First-principles data

In the lab, Sc2Si2O7 (C2/m) shows a Young's modulus of 229 GPa (beta (type C), ceramic, 300 K, nanoindentation).
Q: What does r2SCAN+U give for thortveitite-type Sc₂Si₂O₇?
A: The shear modulus is 78 GPa and the Young's modulus is 204 GPa.

Task: estimate the r2SCAN+rVV10 result for PbLa₂HO (space group P4/nmm).
Answer: shear modulus 25 GPa and Young's modulus 66 GPa

Q: What does r²SCAN give for Cd₂Ge₂As₃P (space group C2)?
A: The shear modulus is 33 GPa and the Young's modulus is 84 GPa.

Task: estimate the r2SCAN+rVV10 result for Zn₁₅Ho₂Li₂ (space group R-3m).
Answer: shear modulus 53 GPa and Young's modulus 133 GPa